According to DFT-HSE06, the (110) surface of SrAuBiSe3 in #11 (10.8 Å film) has a calculated energy band gap of 1.11 eV. Experiment gives HfSe2 (P-3m1) a band gap of 1.1 eV. At the SCAN+rVV10 level, 1T-hafnium diselenide shows a calculated largest spacing between adjacent energy levels near the Fermi level of 0.731 eV and a calculated E_gap (HOMO-LUMO) of 0.731 eV. According to DFT-PBEsol, the (001) surface of Ca3FeN3 in #63 (9.9 Å film) has a D(E) averaged from about 0.2 eV below to about 0.2 eV above EF of 0.383 states/eV per atom, a spin polarization near the Fermi level of 11.61 % and a maximum atom-resolved spin moment of 1.584 μB. At the SevenNet-0 (machine-learned potential) level, the (100) surface of VMn2Al5 in #139 (9.5 Å film) shows a surface energy of 1.39 J m⁻².